{"formula": "AgAlTeS", "sg": "Cc", "case": "(20-1) facet", "xc": "r²SCAN+rVV10", "surface energy [J/m^2]": 0.53}
{"formula": "CuZnAuSiTe4", "sg": "I-4", "xc": "r²SCAN+rVV10", "formation energy from the elements [eV per atom]": -0.15}
{"formula": "Sr2Bi2Te5", "sg": "P-3m1", "case": "temperature: 600, carriers: electrons, doping: 19", "xc": "AMSET, without screening, in r²SCAN", "AMSET-calculated electron mobility μe at 600 K [cm2/V·s]": 26, "Seebeck coefficient calculated with AMSET at 600 K and an electron concentration of 10¹⁹ cm⁻³ [uV/K]": -228, "n-type PF_max at 600 K calculated with AMSET [μW/(cm K²)]": 2.0}
{"formula": "SrPbGeO4", "sg": "P212121", "xc": "hybrid DFT (HSE06)", "theoretical band gap Eg [eV]": 4.82}
{"formula": "PbMnO(BO3)", "sg": "Pnma", "xc": "r²SCAN+U", "site magnetic moment (max.) [μ_B]": 3.33, "saturation magnetisation μ_0M_s [T]": 0.53, "energy of the lowest non-ferromagnetic order relative to the ferromagnetic state [meV per magnetic atom]": 4}
{"formula": "Ga2SiTe", "sg": "I-42d", "xc": "Boltzmann equation in r²SCAN", "relative coherence contribution to the lattice thermal conductivity at 300 K (BTE, r2SCAN) [%]": 0.96, "ratio of κL in the most conductive direction to that in the least conductive at 300 K (Boltzmann transport, r²SCAN)": 1.13, "lattice contribution to the thermal conductivity along the least conducting axis at 300 K, calculated by solving the BTE with the r²SCAN functional [W/(m K)]": 10.89, "average relative linewidth ⟨Γ/ω⟩ at 300 K from the r2SCAN phonon Boltzmann equation [%]": 0.58, "mean κ_lat at T = 300 K obtained by solving the phonon Boltzmann equation with r2SCAN force constants [W/(m K)]": 11.81, "direction-averaged κL (r2SCAN, 300 K, 20 nm grains) [W/(m K)]": 2.6}
{"formula": "Ho2Zn", "sg": "I4/mmm", "xc": "vdW-DF3-opt2", "atomic volume [Å³/atom]": 24.4}
{"formula": "tetragonal spinel CuCr2O4", "experimental value": "volume = 10.10 Å³/atom (293 K, diffraction)", "xc": "r²SCANh", "atomic volume [Å³/atom]": 10.0}